DFT results

In2GaAlO6 (space group P-6m2, No. 187)
functional: HSE06@PBE
calculated VBM–CBM gap: 3.47 eV

AgPO3 (space group R3m, No. 160)
functional: rSCAN
me*: 0.45 m_0

InGaNAs (space group P3m1, No. 156), +3% uniaxial deformation along [0001]
functional: PBE+D3(BJ)
electronic density of states near the Fermi level (within about 0.2 eV): 0.126 states/eV per atom
strain energy Es: 7.887 meV atom⁻¹
uniaxial stress σ (positive in tension): 4.343 GPa

SbAl3P3As (space group Pmm2, No. 25)
functional: PBE
ρ_calc: 3.217 g/cm³
⟨dNN⟩: 2.450 Å
a: 4.003 Å
lattice parameter b: 4.010 Å
c: 11.91 Å
avg. NN distance at the Sb site (4 neighbors): 2.737 Å

W2TiVS8 (space group Pmm2)
functional: rSCAN
calculated VBM–CBM gap: 0.00 eV

TaSbS5 (space group I4mm, No. 107)
functional: SevenNet-l3i5 (machine-learned potential)
lowest ω_opt(Γ) (< 0 if imaginary): -75.68 cm-1

PbSnS2 (space group R-3m, No. 166)
functional: vdW-DF-cx
cell volume per atom: 25.6 A^3/atom

KHgBr3 (space group R3c, No. 161)
functional: PET-OMat-S (machine-learned potential)
cell volume per atom: 34.5 A^3/atom

Ga4AlN5 (space group Cm, No. 8)
functional: GFN1-xTB (tight binding)
remark: without LO-TO splitting
top zone-centre optical mode: 514 cm-1

Al3As2Sb (space group Imm2, No. 44)
functional: PBE
calculated VBM–CBM gap: 1.07 eV

BC8 Si, (001)-plane biaxial strain: +2%, cell clamped out of plane
functional: LDA
lowest ω_opt(Γ) (< 0 if imaginary): 154.6 cm-1

HfSnO4 (space group I41/a, No. 88), pressure: 4 GPa
functional: r²SCAN
a: 5.037 Å
c: 10.44 Å
ρ_calc: 9.061 g/cm³
⟨dNN⟩: 2.000 Å
minimum first-shell coordination distance d_min of Sn: 1.979 Å
first-shell Sn bond distance (max.): 1.979 Å

MgZnO2 (space group Pmc21, No. 26), +3% uniaxial deformation along [100]
functional: PET-MAD-S 1.6 (machine-learned potential)
lowest ω_opt(Γ) (< 0 if imaginary): 104.2 cm-1

SrAl2ZrO6 (space group R32, No. 155)
functional: PBE
remark: doubtful
directional harmonic mean hole mass ⟨1/mh*⟩⁻¹: 1.956 m_0

InTe-II, pressure: 6 GPa
functional: PBE+D3
calculated VBM–CBM gap: 0.00 eV
observed: InTe (tetragonal TlSe-type, I4/mcm) at ambient pressure: band gap 0.4 eV (77 K, scanning tunnelling spectroscopy)

Zr3Ti2N5 (space group C2/m), -4.5% biaxial strain in the (100) plane
functional: rev-vdW-DF2
electronic density of states near the Fermi level (within about 0.2 eV): 0.366 states/eV per atom